[HSE] Mg2Zn4Se5Te (space group Cm), +2% biaxial strain in the (100) plane, other dimensions held: computed bandgap = 1.97 eV
[SevenNet-0 (machine-learned potential)] hexagonal Co3Ru (space group P-6m2): atomic volume = 11.9 Å3/atom
[r²SCAN] tetragonal LuPd4 (space group I4/m): bulk modulus = 151 GPa
[r²SCAN] orthorhombic TiWPt2Al4 (space group Pmm2), -3% equibiaxial strain in (001): near-Fermi-level density of states (DOS, window half-width ≈ 0.2 eV) = 0.469 states/eV per atom, E(ε) − E(0) = 28.10 meV atom⁻¹, mean in-plane stress σ∥ (positive = tensile) = -10.43 GPa
[HSEsol] Pb2SSe, nanosheet, in-plane εxx = εyy = +0.8%: computed bandgap = 1.87 eV
[PET-OMat-S (machine-learned potential)] FeCoCd (space group P3m1): formation energy from the elements = 0.36 eV/atom
[MACE-MPA-0 (machine-learned potential)] rhombohedral CrAlF6 (space group R-3): Hill-averaged shear modulus GH = 49.24 GPa, E_VRH = 97.72 GPa, C11 = 82.74 GPa, C12 = -25.72 GPa, C13 = 20.02 GPa, C33 = 132.1 GPa
[r²SCAN] tetragonal RuAl2 (space group I4/mmm), (100)-plane biaxial strain: +1.5%, cell clamped out of plane: mean distance to the closest neighbouring atom = 2.604 Å, minimum first-shell distance around Ru = 2.604 Å, distance from ruthenium to the furthest atom in its first coordination sphere = 3.168 Å
[HSE] tetragonal PrAgAl3 (space group I4mm), (100)-plane biaxial strain: +1.5%, cell clamped out of plane: computed bandgap = 0.00 eV
[MACE-MPA-0 (machine-learned potential)] rhombohedral RbHg4P3 (space group R-3m) (remark: without LO-TO splitting): highest Γ-point phonon frequency = 227 cm⁻¹
[MACE-MPA-0 (machine-learned potential)] CrTe2 (space group Pnnm), +1% biaxial strain in the (001) plane (remark: not the ground state): atomic volume = 26.0 Å3/atom
[r²SCAN] tetragonal EuAuZn2Ge (space group I4mm): C33 = 128.9 GPa, C44 = 38.04 GPa, highest spin magnetic moment among all atomic sites = 6.823 Bohr magnetons, Poisson's ratio (Hill) = 0.302, longitudinal wave speed cL in a polycrystal = 3.719 km s⁻¹, transverse elastic wave velocity in the polycrystal = 1.982 km s⁻¹
[MACE-MPA-0 (machine-learned potential)] PtRu8 (space group I4/mmm): bulk modulus = 313 GPa
[HSE] tetragonal Rb2SnH5F (space group I4mm), +2.25% [100] uniaxial strain, lateral dimensions fixed: mean distance to the closest neighbouring atom = 2.129 Å, minimum first-shell distance around F = 2.175 Å, distance from fluorine to the furthest atom in its first coordination sphere = 2.175 Å
[GGA-PBEsol] orthorhombic Cr3GaN (space group Cmcm) (remark: doubtful): formation energy from the elements = -0.32 eV/atom
[r2SCAN50] Ba2BiSb3S8 (space group Cm): computed bandgap = 3.81 eV
[r²SCAN] rhombohedral Ti2GaN (space group R-3m): near-Fermi-level density of states (DOS, window half-width ≈ 0.2 eV) = 0.418 states/eV per atom, ⟨vF⟩ = 3.376 10⁵ m/s, Hill-averaged shear modulus GH = 105.2 GPa, E_VRH = 260.9 GPa, C11 = 325.6 GPa, C12 = 76.46 GPa
[r2SCAN+rVV10] Ta6W5Co (space group Immm): atomic volume = 16.3 Å3/atom
[GGA-PBEsol] monoclinic MnO (space group Cm), at 6 GPa: net magnetization = 0.00 μB/atom
[RPA@r2SCAN] rhombohedral SrInB2O6 (space group R-3) (remark: doubtful: it includes the strain energy of another functional's geometry): formation energy from the elements = -2.40 eV/atom
[r²SCAN] tetragonal B2PAs (space group I-42d), -0.8% [001] uniaxial strain: harmonic average of the effective mass of holes over crystal directions = 0.253 mₑ, E(ε) − E(0) = 0.788 meV atom⁻¹, σ_uniaxial (tensile > 0) = -2.393 GPa
[DD-r2SCANH] orthorhombic Bi2TeO6 (space group Cmce), +2% [010] uniaxial strain: computed minimum direct energy gap = 3.258 eV
[TM] CaC4O4 (space group I41/amd), +1.6% uniaxial strain along [100] (remark: doubtful): harmonic average of the effective mass of holes over crystal directions = 3.182 mₑ
[r2SCAN+SOC] orthorhombic HfTiTa2Si4 (space group Pmmm), in the HfTiV2Si4 lattice: near-Fermi-level density of states (DOS, window half-width ≈ 0.2 eV) = 0.441 states/eV per atom
[r2SCANh] AgAlS2 (space group Fdd2): computed bandgap = 3.14 eV; vs lab value: AgAlS2 (I-42d): band gap = 3.19 eV (single crystal, 300 K, thermoreflectance)
[HSE06+D3(BJ)] ClF (space group P21/c): computed bandgap = 3.85 eV
[EAM (force field)] orthorhombic Ta3Mo5 (space group Imm2), +1% equibiaxial strain in (100): atomic volume = 16.6 Å3/atom
[PBEsol+SOC] Nd2CuO4 (space group I4/mmm): net magnetization = 0.79 μB/atom
[r²SCAN] tetragonal Lu2Ni4InSi3 (space group P-4m2): reflectance at 589 nm = 44.76 %, real part of the complex refractive index at 589 nm = 2.477, real part of the complex refractive index at 193 nm = 1.832, k at 193 nm = 2.298
[GGA-PBEsol] orthorhombic NbAl3 (space group Pmm2): formation energy from the elements = -0.24 eV/atom; vs lab value: NbAl3 (I4/mmm): formation enthalpy = -28.4 kcal/mol (298 K)
[r²SCAN] monoclinic Hf4Te3Se5 (space group Pm): formation energy from the elements = -1.27 eV/atom
[HSE] monoclinic Pt3Ni5Ge3Si5 (space group Cm), at 6 GPa: computed bandgap = 0.00 eV